Crystal, Symmetry, Case, Method, Remark, Result, experiment
SrCaAu4Sn4, "P4mm, No. 99", -, TM, "doubtful: the k-mesh, or the interpolation on it, may be too coarse", mean density of states in a window of roughly ±0.2 eV centred on EF 0.398 states/eV per atom, -
SrPtGa6, "P4/mmm, No. 123", -, rSCAN, -, mean density of states in a window of roughly ±0.2 eV centred on EF 0.285 states/eV per atom, -
PbSiGe2, "Amm2, No. 38", -, GGA-PBEsol, -, mean density of states in a window of roughly ±0.2 eV centred on EF 0.088 states/eV per atom, -
CsRbIrCl4Br2, "I-4m2, No. 119", "(001) biaxial strain, ε = +1.2%", GGA-PBEsol, "doubtful: the average over energy may be far from the value at the Fermi level itself, and can even change the other way", mean density of states in a window of roughly ±0.2 eV centred on EF 0.792 states/eV per atom, -
Pb2FeTaO6, "P4/mmm, No. 123", "-3.6% biaxial strain parallel to (110), zero out-of-plane strain", r2SCAN+SOC, not the ground state, mean density of states in a window of roughly ±0.2 eV centred on EF 0.107 states/eV per atom; largest on-site spin moment 3.992 μB; maximum on-site orbital magnetic moment (absolute value) 0.027 μB, "unstrained Pb2FeTaO6 (alloy, R3m): ordered moment = 3.08 μB (for Fe, 10 K, neutron powder diffraction)"
Zr5Ni4Al, "P4/m, No. 83", uniaxial [110] strain of +1.6%, optPBE-vdW, -, mean density of states in a window of roughly ±0.2 eV centred on EF 0.709 states/eV per atom, -
ZrVS3Se, "Pm, No. 6", -, r2SCAN+rVV10, -, mean density of states in a window of roughly ±0.2 eV centred on EF 0.323 states/eV per atom; spin polarization P close to the Fermi level 80.72 %; arithmetic mean of the Voigt and Reuss shear moduli 23.06 GPa; polycrystalline Young's modulus (Hill) 56.94 GPa; largest on-site spin moment 1.247 μB; Poisson's ratio νH in the Hill approximation 0.235, -
Cu6Sn, "R-3m, No. 166", "+2.25% biaxial strain parallel to (10-10), zero out-of-plane strain", r²SCAN, -, mean density of states in a window of roughly ±0.2 eV centred on EF 0.293 states/eV per atom; average in-plane stress (σxx + σyy)/2 (tensile > 0) 5.882 GPa, -
Lu5Se4P, "I4/mmm, No. 139", -, SOGGA11, -, mean density of states in a window of roughly ±0.2 eV centred on EF 0.399 states/eV per atom, -
Ti2V3Mo, R-3m, -, HSEsol, -, mean density of states in a window of roughly ±0.2 eV centred on EF 0.953 states/eV per atom; arithmetic mean of the Voigt and Reuss shear moduli 50.77 GPa; polycrystalline Young's modulus (Hill) 140.1 GPa; elastic stiffness coefficient c11 249.5 GPa; elastic stiffness coefficient c12 166.1 GPa; elastic stiffness coefficient c13 143.3 GPa, -
BaIrGe, "P4/nmm, No. 129", -, HSE, -, mean density of states in a window of roughly ±0.2 eV centred on EF 0.549 states/eV per atom, -
RuCo3Ag, "R3m, No. 160", -, TM, -, mean density of states in a window of roughly ±0.2 eV centred on EF 1.125 states/eV per atom; spin polarization P close to the Fermi level -36.72 %; largest on-site spin moment 1.837 μB, -
NbCr3Al2C2, P3m1, -, r²SCAN, -, mean density of states in a window of roughly ±0.2 eV centred on EF 0.640 states/eV per atom; arithmetic mean of the Voigt and Reuss shear moduli 136.9 GPa; polycrystalline Young's modulus (Hill) 332.5 GPa; elastic stiffness coefficient c11 367.0 GPa; elastic stiffness coefficient c12 92.18 GPa; elastic stiffness coefficient c13 118.9 GPa, -
CsZrI3, P63/mmc, on the lattice of CsTiI3, r²SCAN, -, mean density of states in a window of roughly ±0.2 eV centred on EF 0.613 states/eV per atom, -
Ag5GaAs, "P4/mmm, No. 123", -, WC, -, mean density of states in a window of roughly ±0.2 eV centred on EF 0.319 states/eV per atom, -
NbAlF3, "Pm-3m, No. 221", constrained to the NbGaF3 lattice, vdW-DF3-opt1, -, mean density of states in a window of roughly ±0.2 eV centred on EF 1.207 states/eV per atom, -
Mo5Mn3, P4/mmm, -, r²SCAN, doubtful, mean density of states in a window of roughly ±0.2 eV centred on EF 0.998 states/eV per atom; spin polarization P close to the Fermi level 48.78 %; largest on-site spin moment 3.269 μB, -
PdPt2Si4, "R-3m, No. 166", -, mBEEF, -, mean density of states in a window of roughly ±0.2 eV centred on EF 0.315 states/eV per atom, -
Zr2Cu3AgGe4, "C222, No. 21", constrained to the Zr2Cu3AgSi4 lattice, revTPSS, -, mean density of states in a window of roughly ±0.2 eV centred on EF 0.274 states/eV per atom, -
AuRh7, "Fm-3m, No. 225", -, mBEEF, -, mean density of states in a window of roughly ±0.2 eV centred on EF 1.486 states/eV per atom, -
CuPtCo2O4, "P2/m, No. 10", -, r²SCAN, -, mean density of states in a window of roughly ±0.2 eV centred on EF 0.269 states/eV per atom, -
Mn2Zr2CSn2, "I4/mmm, No. 139", constrained to the Mn2Zr2CGe2 lattice, GGA-PBEsol, -, "mean density of states in a window of roughly ±0.2 eV centred on EF 0.646 states/eV per atom; spin polarization P close to the Fermi level -18.55 %; largest on-site spin moment 0.951 μB; E_MCA (positive: easy axis, negative: easy plane) 0.029 meV/atom; K_MCA (> 0 for an easy axis) 0.324 MJ/m³; orbital moment m_orb of the most strongly magnetic element 0.017 μB", -
TiMoS2Se2, "P3m1, No. 156", "+3% [11-20] uniaxial strain, lateral dimensions fixed", rVV10, -, mean density of states in a window of roughly ±0.2 eV centred on EF 0.353 states/eV per atom; elastic strain energy 7.662 meV/atom; σ_uniaxial (tensile > 0) 4.099 GPa, -
AuCu5, "P-62m, No. 189", -, MS2, -, mean density of states in a window of roughly ±0.2 eV centred on EF 0.314 states/eV per atom, -
Co2Pd2Ni3, "Cm, No. 8", sheared by +4.5% between the [010] and [100] axes, HSE, "doubtful: the cells may be in different spin or electronic states, so their differences needn't come from the stated change", mean density of states in a window of roughly ±0.2 eV centred on EF 0.309 states/eV per atom; spin polarization P close to the Fermi level -31.93 %; largest on-site spin moment 2.308 μB, -
Hf2NbTl, "Cmcm, No. 63", -, GGA-PBEsol, -, mean density of states in a window of roughly ±0.2 eV centred on EF 0.892 states/eV per atom; arithmetic mean of the Voigt and Reuss shear moduli 46.82 GPa; polycrystalline Young's modulus (Hill) 124.9 GPa; Poisson's ratio νH in the Hill approximation 0.334; aggregate compressional wave velocity VP 3.739 km s⁻¹; aggregate shear-wave velocity VS 1.868 km s⁻¹, -
Sc4SnGeSe2, P2/m, -, GGA-PBEsol, -, mean density of states in a window of roughly ±0.2 eV centred on EF 0.317 states/eV per atom, -
CaRu2BPb2, P4/mmm, on the lattice of CaRu2BGe2, HSEsol, -, mean density of states in a window of roughly ±0.2 eV centred on EF 0.265 states/eV per atom, -
Cd3Y4Fe2, "P2/m, No. 10", -, GGA-PBEsol, -, mean density of states in a window of roughly ±0.2 eV centred on EF 0.890 states/eV per atom; spin polarization P close to the Fermi level -21.91 %; largest on-site spin moment 1.492 μB, -
HfCo2NiGe2, "P-4m2, No. 115", constrained to the HfPd2NiGe2 lattice, GGA-PBEsol, -, mean density of states in a window of roughly ±0.2 eV centred on EF 0.978 states/eV per atom; spin polarization P close to the Fermi level -9.40 %; largest on-site spin moment 0.582 μB, -
PtSbSe, "Pmn2_1, No. 31", -, GGA-PBEsol, -, mean density of states in a window of roughly ±0.2 eV centred on EF 0.500 states/eV per atom; arithmetic mean of the Voigt and Reuss shear moduli 32.30 GPa; polycrystalline Young's modulus (Hill) 88.55 GPa; ΔE (vs. P213 phase) 26.98 meV/atom; Poisson's ratio νH in the Hill approximation 0.371; aggregate compressional wave velocity VP 3.980 km s⁻¹, -
delta2-MoN, -, sheared by +1.8% between the [11-20] and [1-100] axes, LDA, -, mean density of states in a window of roughly ±0.2 eV centred on EF 0.450 states/eV per atom; Fermi-surface average of vF 7.152 10⁵ m/s; elastic strain energy 1.956 meV/atom; shearing stress 3.602 GPa, -